Computed values

As1 Co2 Ni1 (space group I-4, no. 82) was studied in DFT (PBE), where its a-axis length equals 9.272 Å and its c lattice constant equals 4.455 Å. In2GaAlSb4 (space group Pm) (-1.6% biaxial strain in the (100) plane) was studied in DFT (PBEsol), where its a-axis length equals 6.409 Å, its unit cell dimension b equals 4.405 Å, its c lattice constant equals 8.820 Å, its theoretical density equals 5.424 g cm⁻³, its mean nearest-neighbor separation equals 2.681 Å and its shortest Sb–neighbor distance in the first coordination shell equals 2.631 Å. Al2 B1 In2 N5 (space group R3m, no. 160) (P = 12 GPa) was studied in DFT (PBE), where its a-axis length equals 3.122 Å, its c lattice constant equals 39.23 Å, its theoretical density equals 5.482 g cm⁻³, its mean nearest-neighbor separation equals 1.811 Å, its shortest N–neighbor distance in the first coordination shell equals 1.460 Å and its maximum first-shell bond length around nitrogen equals 2.115 Å. Within DFT (PBE), Co1 Fe1 Ni1 (space group Imm2, no. 44) is found to have an a-axis length of 2.474 Å, a unit cell dimension b of 3.577 Å, a c lattice constant of 7.574 Å, a theoretical density of 8.595 g cm⁻³, a mean nearest-neighbor separation of 2.474 Å and a shortest Fe–neighbor distance in the first coordination shell of 2.474 Å. Gd2CdP2 (space group Cmc21) was studied in PBE+U, where its a-axis length equals 3.990 Å, its unit cell dimension b equals 17.96 Å and its c lattice constant equals 6.380 Å. MgSn2O3 (space group P21/m) was studied in PBE+D3(BJ), where its a-axis length equals 6.030 Å, its unit cell dimension b equals 3.996 Å, its c lattice constant equals 8.591 Å, its theoretical density equals 5.017 g cm⁻³, its mean nearest-neighbor separation equals 2.090 Å and its interaxial angle β in the conventional cell equals 97.98 degrees. Within DFT (PBEsol), Cd1 Pb3 Se2 Te2 (space group R3m, no. 160) is found to have an a-axis length of 4.362 Å, a c lattice constant of 42.47 Å, a theoretical density of 8.166 g cm⁻³, a mean nearest-neighbor separation of 3.026 Å, a shortest Se–neighbor distance in the first coordination shell of 2.902 Å and a maximum first-shell bond length around selenium of 3.067 Å. Within DFT (PBEsol), ordered InP0.25As0.75 (space group R3m, no. 160) (P = 1 GPa) is found to have an a-axis length of 4.248 Å, a c lattice constant of 41.58 Å, a theoretical density of 5.482 g cm⁻³, a mean nearest-neighbor separation of 2.588 Å, a shortest In–neighbor distance in the first coordination shell of 2.539 Å and a maximum first-shell bond length around indium of 2.623 Å. Cs1 O6 S2 V1 (space group Cc, no. 9) was studied in PBE+U, where its a-axis length equals 5.334 Å, its unit cell dimension b equals 9.183 Å, its c lattice constant equals 14.39 Å and its interaxial angle β in the conventional cell equals 90.80 degrees. MoAg (space group Cmmm) was studied in DFT (PBEsol), where its a-axis length equals 3.701 Å, its unit cell dimension b equals 3.759 Å, its c lattice constant equals 4.514 Å, its theoretical density equals 10.78 g cm⁻³, its mean nearest-neighbor separation equals 2.638 Å and its shortest Ag–neighbor distance in the first coordination shell equals 2.638 Å. Cr1 N3 Ti1 W1 (space group P3m1, no. 156) (P = 6 GPa) was studied in DFT (PBEsol), where its a-axis length equals 2.927 Å, its c lattice constant equals 7.348 Å, its theoretical density equals 9.921 g cm⁻³, its mean nearest-neighbor separation equals 2.057 Å and its ⟨dNN⟩ (W site, 6-fold coordination) equals 2.148 Å. Within PBE+D3(BJ), ordered In0.5Ga0.5S (space group P-6m2, no. 187) is found to have an a-axis length of 3.733 Å, a c lattice constant of 15.83 Å, a theoretical density of 4.324 g cm⁻³ and a mean nearest-neighbor separation of 2.445 Å. Within DFT (PBEsol), BaY2MnO5 (space group Immm) (-0.8% uniaxial strain along [100]) is found to have an a-axis length of 3.727 Å, a unit cell dimension b of 5.744 Å, a c lattice constant of 11.46 Å, a theoretical density of 6.095 g cm⁻³, a mean nearest-neighbor separation of 2.206 Å and a shortest Y–neighbor distance in the first coordination shell of 2.223 Å. Within DFT (PBE), LuMo3Fe5Ni4 (space group Cm) is found to have an a-axis length of 9.698 Å, a unit cell dimension b of 8.456 Å, a c lattice constant of 4.783 Å and an interaxial angle β in the conventional cell of 119.3 degrees. Within rev-vdW-DF2, Al1 B1 N2 (space group Pmmn, no. 59) (P = 2 GPa) is found to have an a-axis length of 2.764 Å, a unit cell dimension b of 5.227 Å, a c lattice constant of 5.056 Å, a theoretical density of 2.992 g cm⁻³, a mean nearest-neighbor separation of 1.557 Å and a shortest B–neighbor distance in the first coordination shell of 1.459 Å. Within PBE+D3(BJ), Mo1 Nb1 S2 Se2 (space group P3m1, no. 156) (-1.6% biaxial strain parallel to (0001)) is found to have an a-axis length of 3.234 Å, a c lattice constant of 12.38 Å, a theoretical density of 6.087 g cm⁻³, a mean nearest-neighbor separation of 2.465 Å, a shortest Se–neighbor distance in the first coordination shell of 2.529 Å and a maximum first-shell bond length around selenium of 2.575 Å. As measured, unstrained Al3Ni2 (D5_13 type, P-3m1) has a = 4.04, c = 4.9 Å. As measured, unstrained Al3Ni2 (P-3m1) has a density of 4.9 g/cm³. Within DFT (PBE), delta-Al3Ni2 (uniaxial strain ε = +1.6% along [0001]) is found to have an a-axis length of 4.030 Å, a c lattice constant of 4.985 Å, a theoretical density of 4.697 g cm⁻³, a mean nearest-neighbor separation of 2.458 Å, a shortest Ni–neighbor distance in the first coordination shell of 2.440 Å and a maximum first-shell bond length around nickel of 2.751 Å. When CoSi2 (Fm-3m) is measured, a = 5.367 Å (CaF2 type (C1), X-ray diffraction) and the density is 4.94 g/cm³ (fluorite, pycnometry). fluorite-type CoSi2 was studied in DFT (PBE), where its a-axis length equals 5.360 Å, its theoretical density equals 4.965 g cm⁻³, its mean nearest-neighbor separation equals 2.321 Å and its shortest Co–X distance (X any atom) equals 2.321 Å. As3Sb (space group Pm) (at 1 GPa) was studied in DFT (PBEsol), where its a-axis length equals 4.114 Å, its unit cell dimension b equals 3.905 Å, its c lattice constant equals 5.699 Å, its theoretical density equals 6.301 g cm⁻³, its mean nearest-neighbor separation equals 2.574 Å and its shortest As–neighbor distance in the first coordination shell equals 2.515 Å. Within r2SCAN meta-GGA, IrWO5 (space group Amm2) (+1.6% biaxial strain in the (001) plane) is found to have an a-axis length of 3.841 Å, a unit cell dimension b of 3.993 Å, a c lattice constant of 12.32 Å, a theoretical density of 8.015 g cm⁻³, a mean nearest-neighbor separation of 1.912 Å and a shortest O–neighbor distance in the first coordination shell of 1.785 Å. As measured, unstrained Ba1 Mn1 Sb2 (I4/mmm) has a = 4.53, c = 24.34 Å (diffraction). Ba1 Mn1 Sb2 (space group I4/mmm, no. 139) (+1% biaxial strain parallel to (001)) was studied in DFT (PBEsol), where its a-axis length equals 4.422 Å, its c lattice constant equals 23.77 Å, its theoretical density equals 6.229 g cm⁻³, its mean nearest-neighbor separation equals 3.008 Å, its shortest Mn–neighbor distance in the first coordination shell equals 2.691 Å and its maximum first-shell bond length around manganese equals 2.691 Å. Mo2 O12 Te1 W1 (space group P4, no. 75) was studied in r2SCAN meta-GGA, where its a-axis length equals 5.229 Å, its c lattice constant equals 7.703 Å, its theoretical density equals 5.482 g cm⁻³, its mean nearest-neighbor separation equals 1.849 Å, its shortest Te–neighbor distance in the first coordination shell equals 1.896 Å and its maximum first-shell bond length around tellurium equals 1.958 Å. ordered W0.5Mo0.5O3 (space group P4/mmm, no. 123) (P = 7.5 GPa) was studied in DFT (PBEsol), where its a-axis length equals 3.762 Å, its c lattice constant equals 7.523 Å, its theoretical density equals 5.861 g cm⁻³ and its mean nearest-neighbor separation equals 1.879 Å. Within DFT-LDA, Mo1 O8 V3 (space group Cm, no. 8) (P = 6 GPa) is found to have an a-axis length of 11.69 Å, a unit cell dimension b of 3.741 Å, a c lattice constant of 6.148 Å, a theoretical density of 4.962 g cm⁻³ and a mean nearest-neighbor separation of 1.791 Å.